crystal	space group	case	expt.	theory	remark	result
wolframite-type ScTaO4	P2/c	Br substituting for O (next to 2 Sc and 1 Ta), 1 in 16	-	CAM-B3LYP	-	calculated gap between filled and empty levels 4.747 eV; net spin moment of the cell 1 μB
SrAuN	P4/nmm, tetragonal	-	-	DFT-PBEsol	-	volume 18.3 Å³/atom
(101) V3Cr2Ru surface	P4/mmm, tetragonal	film 8.3 angstroms in thickness	-	HSEsol	-	work function 3.90 eV
Ge2Bi3SbSe8	Pm, monoclinic	-	-	DFT-HSE06	doubtful: it includes the strain energy of another functional's geometry	energy of mixing from GeBi2Se4 and GeSb2Se4 in the R3m structure 0.746 meV/atom
ZnPo	F-43m	-	a = 6.309 Å (X-ray powder diffraction), density = 7.2 g/cm³ (sphalerite)	DFT-HSE06	-	lattice constant a 6.353 Å; density 7.106 g/cm³; mean distance to the nearest neighbour 2.751 Å; shortest distance between two atoms 2.751 Å
In8PAs7	Cm, monoclinic	Sb substitutional on As (Sb_{As}) (site 4 of 7), on 1 of 21 sublattice sites	-	PET-OMAD-S+D3(BJ) (machine-learned potential)	-	substitution energy 0.40 eV
(11-20) InAlPSb surface	R3m, rhombohedral	film 10.5 angstroms in thickness	-	DFT (LDA)	-	electron affinity 4.35 eV
YScAgIn	F-43m, cubic	neutral In on the Ag site (In_{Ag}), 32-atom supercell	-	vdW-DF3-opt1	-	density of states within about 0.4 eV of the Fermi level 0.861 states/eV per atom
BaPdAg2In4	R-3m, rhombohedral	-	-	r²SCAN+SOC	doubtful: it includes the strain energy of another functional's geometry	formation energy -0.36 eV/atom
Nb2WMo	P4/mmm	(110) surface, 9.0 Å film	-	r²SCAN+rVV10	-	surface energy 3.12 J/m2
(0001) Ag3Zn3Al surface	P6_3/m, hexagonal	film 6.7 angstroms in thickness	-	DFT-HSE06	doubtful	density of states within about 0.2 eV of the Fermi level 0.292 states/eV per atom
Fe3Al	Fm-3m	Sb substituting for Al, 1 in 8	-	DFT-r2SCAN	-	density of states within about 0.4 eV of the Fermi level 0.775 states/eV per atom; spin polarisation near the Fermi level -55.16 %; largest spin moment on one atom 2.688 μB
Mg2Ag3PdAl4	P1, triclinic	-	-	DFT-PBEsol	-	calculated band gap 0.00 eV
Sr3Ca5	R-3m, rhombohedral	-	-	r²SCAN+SOC	-	calculated band gap 0.00 eV
CuAgAu2In2Al2Te8	C2, monoclinic	-	-	DFT-HSE06	-	mean distance from Cu to its 4 nearest neighbours 2.618 Å; mean distance from Ag to its 4 nearest neighbours 2.763 Å
orthorhombic BaSi2	Pnma, orthorhombic	vanadium substitutional on Si (site 2 of 3), on 1 of 16 sublattice sites	-	PBEsol+DMFT	-	largest lasting moment of a d shell in the paramagnet 3.850 μB; largest instantaneous moment of a d shell 4.008 μB
Y2Pt2In3	C2/m	-	-	r²SCAN+SOC	-	density of states within about 0.2 eV of the Fermi level 0.656 states/eV per atom
Ta4V2C3	P3m1, trigonal	neutral missing Ta atom (Va_{Ta}) (site 2 of 4), 36-atom supercell	-	DFT-r2SCAN	-	density of states within about 0.4 eV of the Fermi level 0.469 states/eV per atom
U4Ir4GaSn	P4/m	-	-	DFT-r2SCAN	-	net magnetic moment 0.67 μB/atom
(001) Ru4Ir4Ni surface	I4/mmm, tetragonal	film 7.5 angstroms in thickness	-	DFT-r2SCAN	-	work function 5.27 eV
Ga4As3Sb	I-42m, tetragonal	neutral Ga on the As site (Ga_{As}) (site 1 of 2), 40-atom supercell, elemental reference states	-	DFT-r2SCAN	-	formation energy 2.10 eV
(010) Pd5Se4 surface	P2_1/c, monoclinic	film 9.2 angstroms in thickness	-	DFT-r2SCAN	-	density of states within about 0.2 eV of the Fermi level 0.478 states/eV per atom
Ga7Te10	R32, rhombohedral	Li substitutional on Ga (Li_{Ga}) (site 2 of 3), on 1 of 14 sublattice sites	-	r²SCAN+SOC	doubtful: it includes the strain energy of another functional's geometry	substitution energy -0.75 eV
AgHg2GaS4	I-42m, tetragonal	-	-	DFT-HSE06	-	hole mass (harmonic mean over directions) 0.410 m_e
InGaAl3Sb5	Imm2	(010) surface, 8.8 Å film	-	DFT-PBEsol	-	ionization energy 4.71 eV
Li4BaBi2	R-3m	-	-	r²SCAN+D3(BJ)	-	volume 25.4 Å³/atom
Mg5Pb3S4Se2Te2	I4mm	-	-	DFT-HSE06	-	density of states within about 0.4 eV of the Fermi level 0.023 states/eV per atom
HfZrS2Te2	P2/m, monoclinic	sheet, 3L	-	rev-vdW-DF2	-	work function 5.23 eV
(10-10) La3RhAg2In3 surface	P-62m, hexagonal	film 6.5 angstroms in thickness	-	DFT-PBEsol	-	work function 2.68 eV
ZrTi2Pt9	P4/mmm	Hf substituting for Ti, 1 in 4	-	DFT-r2SCAN	-	lattice constant a 3.973 Å; lattice constant c 11.89 Å; mean distance from the doped site to its 12 nearest neighbours 2.814 Å; change in volume per atom 1.113 %
beta-ZnB4O7	-	Al substitutional on B (Al_{B}) (site 1 of 2), on 1 of 16 sublattice sites	-	M11-L	-	calculated widest gap near the Fermi level 5.460 eV; calculated gap between filled and empty levels 5.460 eV
V4WSn	Cmmm, orthorhombic	-	-	DFT-r2SCAN	-	formation energy 0.09 eV/atom